{"formula": "Ti2Sn", "sg": "I4/mmm", "xc": "HISS", "computed electronic band gap [eV]": 0.00}
{"formula": "tetragonal PtAu", "sg": "P4/mmm, no. 123", "case": "1/1 superlattice", "xc": "PET-MAD-S 1.6 (machine-learned potential)", "volume per atom [Å³/atom]": 16.5}
{"formula": "cubic CoPdNi₄", "sg": "F4̄3m, no. 216", "xc": "PBEsol", "density [g/cc]": 9.673, "nearest-neighbor distance averaged over all atoms [Å]": 2.428, "lattice parameter a [Å]": 6.501, "mean distance d_avg of the 16 nearest atoms from the Co site [Å]": 2.725}
{"formula": "cubic MnRh₂Ga", "sg": "Fm3̄m, no. 225", "xc": "PBEsol", "near-Fermi-level density of states (DOS, window half-width ≈ 0.2 eV) [states/eV per atom]": 0.623, "average v_F [10⁵ m/s]": 2.195, "DOS spin polarization near E_F [%]": 86.83, "largest atomic spin magnetic moment [μB]": 3.407}
{"formula": "rhombohedral Y₂Ir₃Zn", "sg": "R3̄m, no. 166", "xc": "MACE-MPA-0 (machine-learned potential)", "formation energy from the elements [eV/atom]": -0.72}
{"formula": "orthorhombic Ru₃RhAu₄", "sg": "C222, no. 21", "xc": "r2SCAN", "near-Fermi-level density of states (DOS, window half-width ≈ 0.4 eV) [states/eV per atom]": 1.134, "Voigt–Reuss–Hill shear modulus [GPa]": 71.50, "E_VRH [GPa]": 194.4, "ω_max(Γ) of the simulation cell [cm-1]": 206.9, "RhAu–RuAu mixing energy (I41/amd endmembers as reference) [meV/atom]": 16.67, "Poisson's ratio (Hill)": 0.359}
{"formula": "MnP-type WP", "case": "+1% (010) biaxial strain", "xc": "r2SCAN", "longest P bond length in the first coordination shell [Å]": 2.835, "strain along the (010) plane normal [%]": -0.772}
{"formula": "trigonal Pd₂In₃", "sg": "P3̄m1, no. 164", "case": "under uniaxial strain of -1.2% in the [0001] direction", "xc": "r2SCAN", "remark": "doubtful: the k-mesh, or the interpolation on it, may be too coarse", "lattice parameter a [Å]": 4.568, "c lattice constant [Å]": 5.507, "shortest In–neighbor distance in the first coordination shell [Å]": 2.729, "experimental value": "unstrained Pd2In3 (P-3m1): a = 4.537, c = 5.508 Å"}
{"formula": "orthorhombic Cd₃Zn₂Se₂Te₃", "sg": "Imm2, no. 44", "xc": "rev-vdW-DF2", "remark": "doubtful: it includes the strain energy of another functional's geometry", "formation energy from the elements [eV/atom]": -0.46}
{"formula": "C40 TiSi₂", "xc": "PBEsol", "near-Fermi-level density of states (DOS, window half-width ≈ 0.2 eV) [states/eV per atom]": 0.398}
{"formula": "SrLi2SiTe4", "sg": "I-42m", "case": "+2.4% biaxial strain in the (001) plane, other dimensions held", "xc": "MACE-MPA-0 (machine-learned potential)", "strain energy E_s [meV/atom]": 7.296, "average in-plane normal stress (+ tensile, − compressive) [GPa]": 1.504}
{"formula": "RbTlTeSe4", "sg": "Cm", "xc": "r2SCAN", "lowest zone-center optical phonon frequency (negative if imaginary) [cm-1]": 26.88}
{"formula": "orthorhombic Sr₄SeS₂Te", "sg": "Pmmm, no. 47", "xc": "HSE06", "density [g/cc]": 4.165, "nearest-neighbor distance averaged over all atoms [Å]": 3.098, "lattice parameter a [Å]": 4.428, "lattice parameter b [Å]": 6.294, "c lattice constant [Å]": 8.884, "mean distance d_avg of the 6 nearest atoms from the Sr site [Å]": 3.140}
{"formula": "rhombohedral CdHg₃ZnS₅", "sg": "R3m, no. 160", "xc": "r2SCAN", "volume per atom [Å³/atom]": 24.6}
{"formula": "trigonal Sn₂S₃Te", "sg": "P3̄m1, no. 164", "case": "+1% (0001) biaxial strain", "xc": "r2SCAN+D3(BJ)", "remark": "without LO-TO splitting", "highest-frequency Γ mode without LO–TO splitting [cm-1]": 306}
{"formula": "trigonal In₂AlSb₃", "sg": "P3m1, no. 156", "xc": "r2SCAN", "lattice parameter a [Å]": 4.544, "c lattice constant [Å]": 11.14, "density [g/cc]": 5.184, "nearest-neighbor distance averaged over all atoms [Å]": 2.751}
{"formula": "Ruddlesden-Popper Ba₂SnO₄", "xc": "r2SCANh+SOC", "computed minimum direct band gap [eV]": 4.589}
{"formula": "Hf3Si2", "sg": "P4/mbm", "case": "-3% biaxial strain in the (110) plane", "xc": "MACE-MPA-0 (machine-learned potential)", "strain energy E_s [meV/atom]": 30.59, "average in-plane normal stress (+ tensile, − compressive) [GPa]": -9.763}
{"formula": "orthorhombic Zn₂ScNO₂", "sg": "Cmc2₁, no. 36", "xc": "MACE-MPA-0 (machine-learned potential)", "lowest zone-center optical phonon frequency (negative if imaginary) [cm-1]": 107.7}
{"formula": "orthorhombic Ni₂CoIn₃", "sg": "Cmmm, no. 65", "xc": "optB88-vdW", "near-Fermi-level density of states (DOS, window half-width ≈ 0.2 eV) [states/eV per atom]": 0.607}
{"formula": "tetragonal Hg₂GeSnBi₄", "sg": "I4̄, no. 82", "xc": "LDA", "computed electronic band gap [eV]": 0.00}
{"formula": "hexagonal HfAu₂", "sg": "P6/mmm, no. 191", "xc": "PBEsol", "remark": "without LO-TO splitting", "highest-frequency Γ mode without LO–TO splitting [cm-1]": 172}
{"formula": "InAlPAs", "sg": "Pmm2", "case": "+3% biaxial strain in the (001) plane, other dimensions held", "xc": "M06-SX", "computed electronic band gap [eV]": 1.61}
{"formula": "orthorhombic Y₂Ti₂SiGe", "sg": "Imma, no. 74", "xc": "r2SCAN", "near-Fermi-level density of states (DOS, window half-width ≈ 0.4 eV) [states/eV per atom]": 0.937, "ω_max(Γ) of the simulation cell [cm-1]": 299.0, "YTiGe–YTiSi mixing energy (P4/nmm endmembers as reference) [meV/atom]": 0.064}
{"formula": "trigonal HfTi₂In₃", "sg": "P3̄m1, no. 164", "xc": "MS-B86bl", "remark": "doubtful: it includes the strain energy of another functional's geometry", "formation energy from the elements [eV/atom]": -0.09}
{"formula": "orthorhombic Zn₃Se₂Te", "sg": "C222, no. 21", "xc": "PET-OMAD-S+D3(BJ) (machine-learned potential)", "remark": "without LO-TO splitting", "highest-frequency Γ mode without LO–TO splitting [cm-1]": 227}
{"formula": "hexagonal Pt₃Ru₃GeSi₂", "sg": "P6̄2m, no. 189", "xc": "PET-OMAD-S (machine-learned potential)", "remark": "without LO-TO splitting", "highest-frequency Γ mode without LO–TO splitting [cm-1]": 441}
{"formula": "orthorhombic Ba₂GaSi₅In₂", "sg": "Amm2, no. 38", "xc": "PET-OMat-S (machine-learned potential)", "formation energy from the elements [eV/atom]": -0.13}
{"formula": "cubic BaSiF₆", "sg": "Fm3̄m, no. 225", "xc": "PET-MAD-S 1.6 (machine-learned potential)", "formation energy from the elements [eV/atom]": -3.77, "experimental value": "BaSiF6 (R-3m): formation enthalpy = -705.6 kcal/mol (298 K)"}
{"formula": "rhombohedral Mg₂Zn₃Se₄Te", "sg": "R3m, no. 160", "xc": "r2SCAN", "volume per atom [Å³/atom]": 25.4}
{"formula": "hexagonal Ba₂SrBr₆", "sg": "P6̄2m, no. 189", "xc": "PBEsol", "elastic constant C13 [GPa]": 23.64, "elastic constant C33 [GPa]": 46.18, "elastic constant C44 [GPa]": 17.77, "Poisson's ratio (Hill)": 0.309, "longitudinal acoustic velocity (polycrystalline average) [km/s]": 3.273, "speed of sound (shear waves, polycrystal) [km/s]": 1.721}
{"formula": "trigonal Rb₂LiIrBr₆", "sg": "P3̄m1, no. 164", "xc": "r2SCAN", "CBM effective mass [m_0]": 1.01}